Within DFT-PBE, orthorhombic TiSiO4 (space group Cmmm, orthorhombic) (ε_biax = +1% in the (001) plane) is found to have a lattice parameter along the a axis of 6.357 Å, a b lattice parameter of 6.423 Å, a c-axis lattice parameter of 2.787 Å, a theoretical density of 4.083 g/cm³, a ⟨d_NN⟩ of 1.846 Å and a minimum first-shell coordination distance d_min of Ti of 1.924 Å.
Within DFT-PBEsol, cubic CsPbBr3 (space group Pm-3m, cubic) is found to have a lattice parameter along the a axis of 5.878 Å, a theoretical density of 4.741 g/cm³, a ⟨d_NN⟩ of 3.182 Å, a minimum first-shell coordination distance d_min of Cs of 4.156 Å and a distance from cesium to the furthest atom in its first coordination sphere of 4.156 Å. Experiment gives it a = 5.874 Å (cubic perovskite). Experiment gives CsPbBr3 (orthorhombic, Pnma) a density of 4.86 g/cm³.
triclinic BaCdAs2O7 (space group P-1, triclinic) (ε_biax = -1.5% in the (001) plane) was studied in DFT-PBEsol, where its lattice parameter along the a axis equals 5.733 Å, its b lattice parameter equals 7.215 Å, its c-axis lattice parameter equals 7.834 Å, its theoretical density equals 5.376 g/cm³, its ⟨d_NN⟩ equals 1.835 Å and its minimum first-shell coordination distance d_min of As equals 1.686 Å. As measured, BaCdAs2O7 (P-1) has a = 5.811, b = 7.295, c = 7.72 Å (single crystal, single-crystal X-ray diffraction, on the paper's own axes).
tetragonal FeCo2Ni (space group I4/mmm, tetragonal) was studied in DFT-PBE, where its lattice parameter along the a axis equals 3.532 Å, its c-axis lattice parameter equals 7.114 Å, its theoretical density equals 8.697 g/cm³ and its ⟨d_NN⟩ equals 2.497 Å.
tetragonal NaScO2 (space group I4_1/amd, tetragonal) (under 1.5 GPa) was studied in DFT-PBEsol, where its lattice parameter along the a axis equals 4.374 Å, its c-axis lattice parameter equals 9.291 Å, its theoretical density equals 3.735 g/cm³, its ⟨d_NN⟩ equals 2.110 Å, its minimum first-shell coordination distance d_min of O equals 2.080 Å and its distance from oxygen to the furthest atom in its first coordination sphere equals 2.200 Å.
orthorhombic LiV2O4 (space group Imma, orthorhombic) was studied in PBE+U, where its lattice parameter along the a axis equals 5.862 Å, its b lattice parameter equals 5.976 Å and its c-axis lattice parameter equals 8.411 Å.
monoclinic Na8Cu3V2O10 (space group Cm, monoclinic) was studied in PBE+U, where its lattice parameter along the a axis equals 9.264 Å, its b lattice parameter equals 14.02 Å, its c-axis lattice parameter equals 5.655 Å and its conventional-cell β equals 114.0 °.
hexagonal MoReSe4 (space group P-6m2, hexagonal) (under 2 GPa) was studied in PBE+D3(BJ), where its lattice parameter along the a axis equals 3.231 Å, its c-axis lattice parameter equals 12.44 Å, its theoretical density equals 8.828 g/cm³, its ⟨d_NN⟩ equals 2.521 Å, its minimum first-shell coordination distance d_min of Se equals 2.518 Å and its distance from selenium to the furthest atom in its first coordination sphere equals 2.523 Å.
Within DFT-r2SCAN, InGa2SbBi2 (space group P3m1) (+1.5% biaxial strain in the (0001) plane) is found to have a lattice parameter along the a axis of 4.612 Å, a c-axis lattice parameter of 11.02 Å, a theoretical density of 6.495 g/cm³, a ⟨d_NN⟩ of 2.745 Å, a minimum first-shell coordination distance d_min of Bi of 2.753 Å and a distance from bismuth to the furthest atom in its first coordination sphere of 2.923 Å.
Within DFT-PBEsol, T2-MgAl2C2 (ε_biax = +1.2% in the (0001) plane) is found to have a lattice parameter along the a axis of 3.416 Å, a c-axis lattice parameter of 5.741 Å, a theoretical density of 2.927 g/cm³, a ⟨d_NN⟩ of 2.122 Å, a minimum first-shell coordination distance d_min of Mg of 2.509 Å and a distance from magnesium to the furthest atom in its first coordination sphere of 2.816 Å. Experiment gives unstrained MgAl2C2 (P-3m1) a = 3.377, c = 5.817 Å (298 K, diffraction).
Within DFT-PBE, tetragonal TaMoC2 (space group P4/mmm, tetragonal) is found to have a lattice parameter along the a axis of 3.130 Å, a c-axis lattice parameter of 4.427 Å, a theoretical density of 11.52 g/cm³ and a ⟨d_NN⟩ of 2.213 Å.
Within DFT-PBEsol, tetragonal CaIn2Si2 (space group P4mm, tetragonal) (+1% uniaxial strain parallel to [001]) is found to have a lattice parameter along the a axis of 4.341 Å, a c-axis lattice parameter of 7.226 Å, a theoretical density of 3.975 g/cm³, a ⟨d_NN⟩ of 2.782 Å, a minimum first-shell coordination distance d_min of Si of 2.689 Å and a distance from silicon to the furthest atom in its first coordination sphere of 3.170 Å.